Simulation summary

NaAsS2 in C2/c, #15, (001) facet, 5.5 Å film | HSE12 | calculated bandgap energy: 2.30 eV; vs experiment: bulk NaAsS2 (P21/c): band gap 2.23 eV
GdCuIn in P-62m, #189 | DFT-r2SCAN (remark: doubtful: it relaxed to a cell whose proportions differ from the given one's by over 8%) | minimum optical phonon frequency ω_min at the Γ point (imaginary modes negative): 82.00 1/cm
Ca4La in R-3m, #166, (11-20) facet, 7.6 Å film | DFT-r2SCAN | WF: 2.79 eV
Zr3S4Te2 in P3m1, #156, neutral missing S atom (VS) (site 2 of 4), 36-atom cell | r2SCAN+D3(BJ) | average nearest-neighbor outward relaxation at the defect site: 0.040 angstrom | maximum host-atom displacement Δr_max: 0.052 angstrom
Ti2Sn3Se10 in P-1, I substituting for Se (site 2 of 5), 1 in 20 | rVV10 | lattice parameter along the a axis: 3.806 angstrom | b: 9.072 angstrom | cell length c: 12.06 angstrom | avg. dopant–NN distance (3 neighbors): 3.056 angstrom | atomic volume change ΔΩ/Ω0: 3.137 %
Fe10GaAl5 in C2, #5, neutral Fe-on-Al antisite (FeAl) (next to 10 Fe), 32-atom cell | r2SCAN+rVV10 (remark: doubtful: the cells may differ in a second way, such as a distortion that only some of them made, so their differences needn't come from the stated change) | DOS near EF (about ±0.4 eV): 0.515 states/eV per atom | spin polarization near the Fermi level: -44.98 % | total spin moment per cell: 51.53 Bohr magnetons | maximum local spin moment: 2.909 Bohr magnetons
Cs2KMoBr3Cl3 in Fmm2, #42 | DFT-PBEsol | volume: 33.1 Å³/atom
D022 TaAl3 in I4/mmm, Mn substituting for Ta, 20% Mn | r2SCAN+rVV10 | DOS near EF (about ±0.4 eV): 0.184 states/eV per atom | spin polarization near the Fermi level: -11.88 % | total spin moment per cell: 2.376 Bohr magnetons | maximum local spin moment: 2.940 Bohr magnetons
YS2 in P21/c, #14, (001) facet, 7.7 Å film | TM (remark: doubtful: it includes the strain energy of another functional's geometry) | γ_surf: 0.82 J m-2
Al6P2As3Sb in Pm, Si substituting for P (site 2 of 2), 1 in 8 | PET-OMAD-S+D3(BJ) (machine-learned potential) | substitution energy E_sub: 2.02 eV
YRuAl11 in C2/m, Sr substituting for Y, 1 in 4 | SOGGA (remark: doubtful: it includes the strain energy of another functional's geometry) | substitution energy E_sub: 0.63 eV
TaMo3Se8 in Pmm2, S substituting for Se (site 3 of 4), 1 in 16 | HSE06+D3(BJ) (remark: doubtful: the cells may differ in a second way, such as a distortion that only some of them made, so their differences needn't come from the stated change) | DOS near EF (about ±0.4 eV): 0.126 states/eV per atom
Ni5SnAs2 in Immm, #71, (001) facet, 5.6 Å film | PBEsol+DMFT | calculated bandgap energy: 0.00 eV
Fe2SN3 in Pm, #6 | DFT-PBEsol | E_f: -0.03 eV atom⁻¹
HfSnO4, thin (001)-oriented layer, about 10 Å thick (on the ordered crystal's own axes), with S for the outermost O | DFT-HSE06 | E_vac − E_VBM: 7.30 eV
Zr8C4O in P-4m2, #115, neutral missing C atom (VC) (site 1 of 3), 26-atom cell, from the pure elements | DFT-PBEsol | defect formation energy: 2.12 eV
CaZn2Bi2 in P-3m1, #164, (10-11) facet, 10.4 Å film | r2SCAN+SOC | E_vac − E_VBM: 3.57 eV
BaCaCdPAs in Cmc21, #36, (100) facet, 6.5 Å film | DFT-PBEsol | γ_surf: 0.93 J m-2
HfMn6Sn6 in P6/mmm, #191, (10-11) facet, 4.1 Å film | DFT-PBEsol | magnetization M: 1.45 μB/atom
Nb3S4 in P-3m1, #164, 2D sheet, 2 layers | vdW-DF3-opt2 | WF: 5.89 eV
PdNi6 in I4/mmm, #139, Co dopant on a Ni site (CoNi) (site 2 of 3), 1 in 30 | DFT-PBEsol | substitution energy E_sub: -0.09 eV
BiSeBr, 2D sheet | DFT-r2SCAN (remark: doubtful) | E_vac − E_CBM: 4.55 eV
Pt5In in Cmmm, (010) surface, 11.9 Å film | optB88-vdW | WF: 5.78 eV
orthorhombic Ba2SiO4 in Pnma, #62, Ca dopant on a Ba site (CaBa) (7-fold site), 1 in 8 | GW (G₀W₀@r2SCAN) | calculated largest eigenvalue gap in the neighborhood of the Fermi level: 6.948 eV | calculated occupied-unoccupied gap: 6.948 eV